Computed values

Calculations on beryllium zinc telluride (BeZnTe2) in No. 160 ((0001) biaxial strain, ε = +4.5%) with PBEsol yield a volume per atom of 26.7 Å^3/atom.
With PET-OMAD-S (machine-learned potential), we obtain for Ga2Se2Te in No. 71 a volume per atom of 23.9 Å^3/atom. In experiments on Ga2Se2Te (I41md), the volume is 28.26 Å³/atom (diffraction).
With MACE-MPA-0 (machine-learned potential), we obtain for NiCu3Ag2 in P-3m1 a volume per atom of 14.0 Å^3/atom.
Calculations on intermetallic Mo2RuNi in No. 65 with PBEsol yield a volume per atom of 13.6 Å^3/atom.
Calculations on ZrSnS2Te2 in No. 156 (under uniaxial strain of +0.75% in the [11-20] direction) with HSE06+D3(BJ) yield a volume per atom of 25.3 Å^3/atom.
Calculations on Mg2Si in Fm-3m (+1% uniaxial strain along [111]) with WC yield a volume per atom of 21.4 Å^3/atom. When unstrained Mg2Si (Fm-3m) is measured, the volume is 21.34 Å³/atom (diffraction).
Calculations on RuPt in Pm-3m with PET-OMAD-S (machine-learned potential) yield a volume per atom of 14.5 Å^3/atom.
With PBEsol, we obtain for V4NiPd in Cmmm a volume per atom of 12.7 Å^3/atom.
With HSE06, we obtain for intermetallic Hf3Sc3Ru4Ga2 in No. 139 a volume per atom of 17.2 Å^3/atom.
With r²SCAN+D3(BJ), we obtain for Cs4H4TeS3 in No. 8 a volume per atom of 28.9 Å^3/atom.
Calculations on tantalum molybdenum arsenide (TaMoAs2) in No. 44 ((100) biaxial strain, ε = +2%) with PBEsol yield a volume per atom of 16.8 Å^3/atom.
With LDA, we obtain for ordered In0.5Al0.5GaS3 in No. 8 a volume per atom of 19.5 Å^3/atom.
Calculations on lanthanum hafnium oxide (La2Hf2O7) in No. 12 with TM yield a volume per atom of 17.8 Å^3/atom.
With PET-OMat-S (machine-learned potential), we obtain for intermetallic Ni3InSn2 in No. 191 ((0001) biaxial strain, ε = +3%) a volume per atom of 18.2 Å^3/atom.
Calculations on Na6OPo2 in No. 164 with MS-B86bl yield a volume per atom of 25.8 Å^3/atom.
Calculations on ordered CsAcSe0.5S1.5 in No. 6 with PET-MAD-S 1.6 (machine-learned potential) yield a volume per atom of 35.3 Å^3/atom.
With PET-OMat-S (machine-learned potential), we obtain for Mn4Pd3Pt in P4/mmm (remark: not the ground state) a volume per atom of 15.2 Å^3/atom.
With r²SCAN+SOC, we obtain for barium strontium cadmium chloride (BaSrCdCl6) in No. 44 a volume per atom of 28.2 Å^3/atom.
Calculations on wolframite-type NiWO4 ((010) biaxial strain, ε = +0.75%) with r²SCAN+rVV10 (remark: not the ground state) yield a volume per atom of 10.6 Å^3/atom. In experiments on unstrained NiWO4 (P2/c), the volume is 10.65 Å³/atom (diffraction).
Calculations on Bi2O2Te in No. 139 with PET-MAD-S 1.6 (machine-learned potential) yield a volume per atom of 20.3 Å^3/atom.
Calculations on potassium scandium chloride (K3ScCl6) in No. 148 (under uniaxial strain of +2.4% in the [0001] direction) with HSE12 yield a volume per atom of 31.4 Å^3/atom.
With r²SCAN, we obtain for intermetallic Ta2WAl3 in No. 166 a volume per atom of 16.0 Å^3/atom.
With SevenNet-l3i5 (machine-learned potential), we obtain for ordered YCuGe0.5Sn0.5 in No. 187 a volume per atom of 20.6 Å^3/atom.
Calculations on titanium rhodium zinc germanide (TiRh4Zn2Ge) in No. 123 with PET-OMat-S (machine-learned potential) yield a volume per atom of 14.0 Å^3/atom.